DFT results

Task: estimate the PBE+D3 result for CdSnSi₂O₇ in C2.
Answer: hole mass (harmonic mean over directions) 1.838 m_e

Task: estimate the r²SCAN result for neutral Si_{N} (site 8 of 8) in ordered Ge₀.₅Si₂.₅N₄ in Pm (28-site supercell).
Answer: net spin moment of the cell 1 μB and largest spin moment on one atom 0.258 μB

Task: estimate the GGA-PBEsol result for the Sr₂PtAgAs₂(112̄0) surface in P6̄m2 (d_slab = 6.5 Å).
Answer: density of states within about 0.2 eV of the Fermi level 0.753 states/eV per atom

Q: What does GGA-PBE give for PtPdSi2 in Pmn21?
A: The volume is 15 Å³ per atom.

Task: estimate the GGA-PBEsol result for a neutral Al vacancy in In2AlSb3 in P3m1 (24-atom cell).
Answer: mean outward shift of the defect site's first shell of neighbours -0.387 Å and largest shift of a host atom 1.085 Å

Q: What does GGA-PBE give for Bi_{Se} (site 1 of 2) in Zn₃S₂Se in P3m1 (1-in-8 replacement)?
A: The lattice constant a is 3.920 Å, the lattice constant c is 19.43 Å, the mean distance from the doped site to its 4 nearest neighbours is 2.631 Å and the change in volume per atom is 1.312 %.

Q: What does HSE06@PBE give for the (11-20) surface of CuPt-ordered Ga2PAs in R3m (4.0 Å film)?
A: The theoretical band gap is 2.4 eV.
As measured, bulk Ga2PAs (alloy, F-43m) has a band gap of 2.0 eV (300 K).

Q: What does GGA-PBEsol give for the (100) surface of In4GaP5 in Imm2 (4.1 Å film)?
A: The ionization potential is 5.4 eV.

Task: estimate the PET-OMAD-S (machine-learned potential) result for neutral v_{Ni} in nickeline (nickel monoarsenide) in P6₃/mmc (32-atom simulation cell, As-rich chemical potentials).
Answer: formation energy 0.2 eV

Task: estimate the PBEsol+D3 result for a freestanding sheet of BiSbTe₃ in Cm (layer number N = 1).
Answer: mean electron effective mass 0.10 electron masses

Task: estimate the GGA-PBE result for the (112̄0) surface plane of NaNbO₃ (sodium metaniobate) in R3c (d_slab = 10.8 Å).
Answer: electron affinity 3.9 eV

Q: What does mBJ give for ScN (scandium(III) nitride) in R3̄m (biaxially strained by +2% in the (111) plane)?
A: The theoretical widest gap near the Fermi level is 0.874 eV and the theoretical gap between filled and empty levels is 0.874 eV.
Measurements on unstrained ScN (Fm-3m) find a band gap of 0.9 eV.

Task: estimate the GGA-PBE result for In_{Sn} in SnZnSeTe in R3m (1-in-7 replacement).
Answer: density of states within about 0.4 eV of the Fermi level 0.245 states/eV per atom

Task: estimate the PBE+D3(BJ) result for Ga4SeS3 in P3m1.
Answer: lattice constant a 3.652 Å and lattice constant c 15.58 Å

Task: estimate the r²SCAN result for the (110) surface of ScAlN2 in P4/mmm (4.3 Å film).
Answer: ionization potential 3.6 eV

Task: estimate the PET-OMat-S (machine-learned potential) result for Bi_{Mg} (site 3 of 3) in Mg₂ZnO₃ in P3̄m1 (1-in-16 replacement).
Answer: substitution energy 7.1 eV